First-principles data

1. MoC (P6$_{3}$mc): DFT-LDA density 7.799 g/cm³, mean distance to the nearest neighbour 2.029 Å, lattice constant a 3.509 Å, lattice constant c 8.623 Å, shortest distance from Mo to another atom 2.026 Å; vs observed: MoC (hexagonal): density = 8.78 g/cm³
2. half-Heusler TiNiSi, -1.2% biaxial strain parallel to (110): DFT (PBE) density 5.247 g/cm³, mean distance to the nearest neighbour 2.388 Å, shortest distance from Ni to its first shell of neighbours 2.387 Å, longest distance from Ni to its first shell of neighbours 2.414 Å, strain normal to the (110) plane 0.775 %
3. Ge$_{2}$InSbTe$_{5}$ (R3m): rev-vdW-DF2 density 6.235 g/cm³, mean distance to the nearest neighbour 2.928 Å, lattice constant a 4.233 Å, lattice constant c 52.51 Å, mean distance from the In site to its 6 nearest neighbours 3.038 Å; vs observed: Ge2InSbTe5 (trigonal, P-3m1): density = 6.4356 g/cm³ (X-ray density from lattice parameters)
4. rutile-type WO$_{2}$: DFT (PBE) density 10.56 g/cm³, mean distance to the nearest neighbour 1.985 Å, lattice constant a 5.007 Å, lattice constant c 2.709 Å, mean distance from the W site to its 6 nearest neighbours 2.037 Å; vs observed: WO2 (P21/c): density = 10.8 g/cm³
5. Nb2S3Se (R3m): PBE+D3(BJ) density 5.237 g/cm³, mean distance to the nearest neighbour 2.485 Å, lattice constant a 3.329 Å, lattice constant c 35.77 Å, mean distance from the Nb site to its 6 nearest neighbours 2.498 Å
6. HfSi2O6 (C222): DFT (PBE) density 3.534 g/cm³, mean distance to the nearest neighbour 1.664 Å, lattice constant a 5.213 Å, lattice constant b 9.901 Å, lattice constant c 6.020 Å, mean distance from the Hf site to its 4 nearest neighbours 1.947 Å
7. M'-LuTaO$_{4}$: DFT (PBEsol) density 9.851 g/cm³, mean distance to the nearest neighbour 1.971 Å, lattice constant a 5.057 Å, lattice constant b 5.386 Å, lattice constant c 5.230 Å, β of the conventional cell 96.40 °; vs observed: a = 5.237, b = 5.424, c = 5.058 Å (M'-type fergusonite, P2/a, ceramic, P2/a setting, powder XRD, on the paper's own axes); LuTaO4 (phase not stated): density = 9.75 g/cm³
8. Mg$_{3}$MnZn$_{2}$O$_{6}$ (P3m1): DFT (PBEsol) (remark: not the ground state) density 4.068 g/cm³, mean distance to the nearest neighbour 1.982 Å, lattice constant a 3.280 Å, lattice constant c 15.53 Å, mean distance from the Mn site to its 4 nearest neighbours 2.015 Å
9. HfSiO4 (Cmmm): DFT (PBEsol) density 7.314 g/cm³, mean distance to the nearest neighbour 1.855 Å, lattice constant b 6.529 Å, lattice constant c 2.957 Å; vs observed: HfSiO4 (tetragonal, I41/amd): density = 7 g/cm³ (298 K)
10. AgScV$_{2}$O$_{6}$ (P4/mmm): DFT (PBEsol) density 5.618 g/cm³, mean distance to the nearest neighbour 2.007 Å, lattice constant a 3.737 Å, lattice constant c 7.421 Å, mean distance from the Sc site to its 12 nearest neighbours 2.531 Å
11. Sn$_{4}$SSe$_{7}$ (C2): DFT (r2SCAN) density 4.570 g/cm³, mean distance to the nearest neighbour 2.515 Å, lattice constant a 12.01 Å, lattice constant b 6.104 Å, lattice constant c 12.09 Å, β of the conventional cell 119.6 °
12. LuHgSn (F-43m): DFT (PBEsol) density 10.53 g/cm³, mean distance to the nearest neighbour 2.936 Å, lattice constant a 6.780 Å, mean distance from the Hg site to its 8 nearest neighbours 2.936 Å
13. InGaAs$_{2}$ (P3m1): DFT (r2SCAN) density 5.423 g/cm³, mean distance to the nearest neighbour 2.506 Å, lattice constant a 4.151 Å, lattice constant c 6.862 Å, mean distance from the As site to its 4 nearest neighbours 2.554 Å
14. Sc$_{2}$GeTiO$_{7}$ (Cm): DFT (r2SCAN) density 3.783 g/cm³, mean distance to the nearest neighbour 1.836 Å, lattice constant a 6.476 Å, lattice constant b 8.810 Å, lattice constant c 5.066 Å, β of the conventional cell 101.8 °
15. La$_{2}$I$_{3}$Br$_{3}$ (P-6): DFT (PBEsol) density 5.532 g/cm³, mean distance to the nearest neighbour 3.164 Å, lattice constant a 8.283 Å, lattice constant c 4.538 Å, mean distance from the I site to its 3 nearest neighbours 3.297 Å
16. SrO$_{2}$ (Fm-3m), at p = 4 GPa: DFT (r2SCAN) density 4.168 g/cm³, mean distance to the nearest neighbour 2.492 Å, shortest distance from Sr to another atom 2.492 Å; vs observed: SrO2 (tetragonal, I4/mmm) at ambient pressure: density = 4.78 g/cm³ (298 K)
17. Sc$_{2}$YAlO$_{6}$ (R3): DFT (PBE) density 4.366 g/cm³, mean distance to the nearest neighbour 2.008 Å, lattice constant a 5.358 Å, lattice constant c 13.85 Å, mean distance from the Y site to its 6 nearest neighbours 2.308 Å
18. InScAl2Se6 (Cm): DFT (r2SCAN) density 4.698 g/cm³, mean distance to the nearest neighbour 2.501 Å, lattice constant a 16.52 Å, lattice constant b 3.934 Å, lattice constant c 7.629 Å, β of the conventional cell 101.3 °
19. Ta$_{2}$CrMoP$_{4}$ (P3m1): DFT (r2SCAN) density 9.025 g/cm³, mean distance to the nearest neighbour 2.438 Å, lattice constant a 3.252 Å, lattice constant c 12.73 Å, mean distance from the Cr site to its 6 nearest neighbours 2.343 Å
20. OsPt$_{2}$ (Immm): DFT (PBE) density 21.30 g/cm³, mean distance to the nearest neighbour 2.726 Å, lattice constant a 2.784 Å, lattice constant b 3.920 Å, lattice constant c 8.289 Å, mean distance from the Os site to its 12 nearest neighbours 2.769 Å
21. LaAl3O6 (R3): DFT (PBE) density 5.077 g/cm³, mean distance to the nearest neighbour 1.944 Å, lattice constant a 5.146 Å, lattice constant c 13.52 Å, mean distance from the La site to its 6 nearest neighbours 2.498 Å
22. CdZnSeTe (P3m1): DFT (PBE) density 5.386 g/cm³, mean distance to the nearest neighbour 2.585 Å, lattice constant a 4.370 Å, lattice constant c 7.164 Å, mean distance from the Zn site to its 4 nearest neighbours 2.631 Å
23. SnZnSe2 (P4mm): rev-vdW-DF2 density 5.610 g/cm³, mean distance to the nearest neighbour 2.642 Å, lattice constant a 5.071 Å, lattice constant c 3.937 Å, mean distance from the Se site to its 2 nearest neighbours 2.541 Å
24. InBAsSb (R3m): DFT (PBE) density 6.194 g/cm³, mean distance to the nearest neighbour 2.317 Å, lattice constant a 3.351 Å, lattice constant c 26.66 Å, mean distance from the B site to its 4 nearest neighbours 2.116 Å
25. Mg$_{2}$MnRhNi$_{4}$C$_{2}$ (I4/mmm): DFT (PBEsol) (remark: not the ground state) density 6.904 g/cm³, mean distance to the nearest neighbour 2.057 Å, lattice constant a 5.387 Å, lattice constant c 7.712 Å, mean distance from the Mn site to its 2 nearest neighbours 1.853 Å
26. NaBiO2 (R-3m): DFT (PBE) density 7.030 g/cm³, mean distance to the nearest neighbour 2.469 Å, lattice constant a 3.543 Å, lattice constant c 17.20 Å, mean distance from the Na site to its 6 nearest neighbours 2.560 Å
27. half-Heusler ScNiSb: DFT (PBEsol) density 6.806 g/cm³, mean distance to the nearest neighbour 2.614 Å, lattice constant a 6.037 Å, mean distance from the Sc site to its 4 nearest neighbours 2.614 Å; vs observed: a = 6.076 Å (half-Heusler, MgAgAs type, 300 K, powder X-ray diffraction)
28. Cd$_{4}$Sb$_{2}$Se (P-6m2): DFT (r2SCAN) density 5.387 g/cm³, mean distance to the nearest neighbour 2.735 Å, lattice constant a 4.769 Å, lattice constant c 12.09 Å, mean distance from the Sb site to its 4 nearest neighbours 2.759 Å
29. KCuH$_{2}$O$_{2}$ (Pm): DFT (PBEsol) density 3.268 g/cm³, mean distance to the nearest neighbour 1.417 Å, lattice constant a 3.144 Å, lattice constant b 3.722 Å, lattice constant c 6.090 Å, β of the conventional cell 103.0 °
30. SiC (Pm): DFT (PBE) density 3.146 g/cm³, mean distance to the nearest neighbour 1.750 Å, lattice constant a 4.808 Å, lattice constant b 2.690 Å, lattice constant c 6.925 Å, β of the conventional cell 109.0 °; vs observed: SiC (6H, P63mc): density = 3.217 g/cm³ (X-ray)
31. In$_{2}$Al$_{2}$P$_{3}$Sb (Amm2), atomic ordering with Ima2 symmetry: DFT (PBEsol) density 4.163 g/cm³, mean distance to the nearest neighbour 2.464 Å, lattice constant a 4.136 Å, lattice constant b 8.221 Å, lattice constant c 11.69 Å
32. MoCuCo2 (P4/mmm): DFT (PBEsol) density 9.986 g/cm³, mean distance to the nearest neighbour 2.503 Å, lattice constant a 3.698 Å, lattice constant c 3.373 Å, mean distance from the Mo site to its 12 nearest neighbours 2.540 Å